Calculated properties

Ti3Ag3Co2 (R-3m)
functional: r²SCAN
remark: doubtful: a missing or small moment may come from starting with too little spin, or none
cell volume per atom: 15.0 Å³/atom

monoclinic V2Ti4W2Ta (C2/m, No. 12)
functional: GGA-PBEsol
density of states N(E) averaged over approximately E_F ± 0.2 eV: 1.367 states/eV per atom
polycrystalline shear modulus in the Voigt-Reuss-Hill approximation: 60.54 GPa
E_Hill: 162.5 GPa
ν_H: 0.342
longitudinal sound speed in the polycrystalline material: 5.029 km/s
aggregate shear-wave velocity V_S: 2.463 km/s

trigonal Mo2InKO8 (P-3m1, No. 164)
functional: PET-MAD-S 1.6 (machine-learned potential)
bulk elastic modulus: 38 GPa

monoclinic NbTaLa2O8 (P2, No. 3), +1.5% shear strain between [100] and [010]
functional: GGA-PBEsol
electron effective mass: 2.32 m_0

tetragonal AuUP2 (I4/mmm, No. 139)
functional: LDA
remark: doubtful
largest local magnetic moment (spin contribution): 0.000 μB

monoclinic C9H10P2 (P21, No. 4)
functional: LDA
orientationally averaged effective hole mass (harmonic average): 6.658 m_0

Mo6SnPb (Pm-3)
functional: PET-OMAD-S (machine-learned potential)
polycrystalline shear modulus in the Voigt-Reuss-Hill approximation: 105.3 GPa
E_Hill: 272.6 GPa
elastic modulus C11: 418.0 GPa
elastic modulus C12: 121.7 GPa
elastic modulus C44: 83.57 GPa
ν_H: 0.294

9R-BaGeO3 (R-3m)
functional: TASK
electron effective mass: 0.38 m_0

rhombohedral MoY6O12 (R-3, No. 148)
functional: B1WC
calculated minimum direct energy gap: 3.867 eV

rhombohedral GeBi2Se2Te2 (R-3m, No. 166)
functional: LAK
remark: doubtful: it includes the strain energy of another functional's geometry
enthalpy of formation: 0.17 eV per atom

hexagonal AlZnY (P63/mmc, No. 194), -3.6% biaxial strain in the (0001) plane, other dimensions held
functional: r²SCAN
⟨d_NN⟩: 2.665 angstrom
shortest bond length from Al to its first coordination sphere: 2.463 angstrom
longest Al–neighbour distance in the first coordination sphere: 2.463 angstrom

tetragonal Cu3Au (P4/nmm, No. 129)
functional: GGA-PBEsol
enthalpy of formation: 0.01 eV per atom
measured: Cu3Au (Pm-3m): formation enthalpy = -29 kJ/mol (320 K)

monoclinic Ca4Mg2As2BiSb (Cm, No. 8), +0.5% uniaxial strain along [001]
functional: SevenNet-0 (machine-learned potential)
energy relative to the unstrained structure: 0.083 meV/atom
uniaxial stress σ (positive in tension): 0.188 GPa

tetragonal Al3Pt4MgCa2 (P-4m2, No. 115)
functional: MACE-MPA-0 (machine-learned potential)
polycrystalline shear modulus in the Voigt-Reuss-Hill approximation: 22.72 GPa
E_Hill: 62.55 GPa
elastic modulus C11: 116.4 GPa
elastic modulus C12: 48.44 GPa
elastic modulus C13: 81.32 GPa
elastic modulus C33: 125.4 GPa

trigonal Zn3HgS3Te (P3m1, No. 156)
functional: Stillinger-Weber (force field)
cell volume per atom: 23.4 Å³/atom

orthorhombic LuLaO3 (Imma, No. 74)
functional: GGA-PBEsol
remark: without LO-TO splitting
maximum zone-center phonon frequency (no LO-TO splitting): 656 cm⁻¹